We ran r2SCAN on Li2PdAl [F-43m] and found that its cell volume per atom is 13.9 A^3/atom. Measurements on Li2PdAl (F-43m) find a volume of 13.72 Å³/atom (diffraction).